{"formula": "YAsSe4", "sg": "P-1", "case": "0.5 GPa", "xc": "HSE06+D3(BJ)", "average volume per atom [Å³/atom]": 25.2}
{"formula": "Hf3TiB4", "sg": "Pmm2", "xc": "DFT (PBEsol)", "average volume per atom [Å³/atom]": 12.1}
{"formula": "V8N", "sg": "Fm-3m", "xc": "MACE-MPA-0 (machine-learned potential)", "average volume per atom [Å³/atom]": 12.7}
{"formula": "In4N3As", "sg": "P3m1", "case": "uniaxial strain ε = -3.6% along [0001]", "xc": "HISS", "average volume per atom [Å³/atom]": 17.4}
{"formula": "Y2Sc2Se3S", "sg": "Pm", "xc": "DFT-LDA", "average volume per atom [Å³/atom]": 20.3}
{"formula": "Nb4SiGeC2", "sg": "P-6m2", "xc": "DFT (PBEsol)", "average volume per atom [Å³/atom]": 13.9}
{"formula": "AgNiCaSi2", "sg": "I-4m2", "xc": "MS-B86bl", "average volume per atom [Å³/atom]": 17.2}
{"formula": "WZ gallium monoarsenide", "case": "(11-20) in-plane biaxial strain of -3%", "xc": "DFT-LDA", "average volume per atom [Å³/atom]": 21.1, "measured": "unstrained GaAs (F-43m): volume = 22.59 Å³/atom (diffraction)"}
{"formula": "Au4Rb3Cs3I2", "sg": "C2/m", "xc": "MS1", "average volume per atom [Å³/atom]": 51.5}
{"formula": "WHfSe3Te", "sg": "P3m1", "xc": "rVV10", "average volume per atom [Å³/atom]": 24.4}
{"formula": "AlW2Sb3", "sg": "P-4m2", "xc": "rSCAN", "average volume per atom [Å³/atom]": 19.6}
{"formula": "MgSiPAs", "sg": "I212121", "xc": "DFT (PBEsol)", "average volume per atom [Å³/atom]": 21.9}